Calculated properties

compound; space group; case; experimental value; method; remark; result
lithium bisulfide; Pmc21, orthorhombic; -3% [010] uniaxial strain; unstrained LiHS (Pmc21): volume = 15.81 Å³/atom (diffraction); DFT (PBEsol); -; volume per atom 14.9 Å^3/atom
Al3B3N4P2; P3m1; -; -; rev-vdW-DF2; -; ΔHf -0.21 eV/atom
SnSSe; -; sheet, +2.4% biaxial strain in its plane; -; DFT (PBEsol); -; computed band gap 1.04 eV
K4OI2; I4/mmm, tetragonal; -; -; DFT (PBE); -; "lattice parameter a 5.359 Å; c lattice constant 17.73 Å; ρ 2.779 g cm⁻³; avg. NN distance rNN 2.924 Å; d_min(I–first shell) 3.658 Å; longest I bond length in the first coordination shell 3.790 Å"
Ge3Bi2Se3Te3; C2/m, monoclinic; -; -; SevenNet-l3i5 (machine-learned potential); -; volume per atom 29.0 Å^3/atom
Al4P2AsSb; Pmm2; -; -; DFT (PBE); -; volume per atom 23.6 Å^3/atom
Si3GeTa2; F222, orthorhombic; -; -; DFT (PBE); -; ΔHf 0.21 eV/atom
AgZn2InSe4; Pm, monoclinic; (001) plane strained biaxially by -1.2%; -; DFT (LDA); -; volume per atom 23.8 Å^3/atom
CdZn2O3; Cm, monoclinic; -; -; HSE06@PBE; -; computed minimum vertical band gap 1.689 eV
BaSb2; P21/m, monoclinic; +2.4% [001] uniaxial strain; -; DFT (r2SCAN); -; computed band gap 0.00 eV
RbBiSe2; R-3m, rhombohedral; -; -; MACE-MPA-0 (machine-learned potential); -; volume per atom 33.1 Å^3/atom
IrCoSi4; P4/mmm, tetragonal; -; -; SevenNet-l3i5 (machine-learned potential); doubtful: it relaxed to a cell whose proportions differ from the given one's by over 8%; volume per atom 13.9 Å^3/atom
MgSnO2; Amm2, orthorhombic; -; -; DFT (LDA); -; orientationally averaged effective hole mass (harmonic average) 0.619 m0
calcium monosulfide; Fm-3m, cubic; in the CaSe lattice; -; DFT (r2SCAN); -; orientationally averaged effective hole mass (harmonic average) 0.573 m0
InCl; -; sheet; -; DFT (PBE); -; "avg. NN distance rNN 2.852 Å; thickness d from the bottommost to the topmost atom 3.400 Å; lattice parameter a 4.434 Å; mean bond length between the Cl site and its 5 nearest neighbours 3.117 Å"
In3As2Sb; I-4m2, tetragonal; -; -; PET-OMAD-S (machine-learned potential); -; lowest zone-center optical phonon frequency (negative if imaginary) 41.07 1/cm
Rb2KVO8; I-42m; -; -; DFT (LDA); doubtful; orientationally averaged effective hole mass (harmonic average) 3.841 m0
TaNbP2; Pc, monoclinic; (001) plane strained biaxially by +1%; -; PET-OMat-S+D3(BJ) (machine-learned potential); -; lowest zone-center optical phonon frequency (negative if imaginary) 130.5 1/cm
Ag5CuSn2; Pmm2, orthorhombic; -1.2% [100] uniaxial strain; -; DFT (PBE); -; "longest Sn bond length in the first coordination shell 3.110 Å; average lateral strain 0.511 %"
Heusler MnNi2Sn; Fm-3m, cubic; -1% [110] uniaxial strain; unstrained MnNi2Sn (Fm-3m): saturation moment per atom = 1.002 μB (low-temperature magnetization); DFT (PBEsol); -; magnetization M 0.98 μ_B/atom
Ti3Co3PbSi2; P-62m, hexagonal; -; -; DFT (PBEsol); -; DOS near EF (about ±0.2 eV) 0.762 states/eV per atom
GaAl2P3; P3m1; -; -; DFT (LDA); -; volume per atom 20.2 Å^3/atom
SrAl2HfO6; P4/mmm, tetragonal; at a pressure of 1.5 GPa; -; DFT (r2SCAN); -; CBM effective mass 0.61 m0
InAl2N3; Cmc21, orthorhombic; -; -; DFT (PBEsol); doubtful; orientationally averaged effective hole mass (harmonic average) 0.682 m0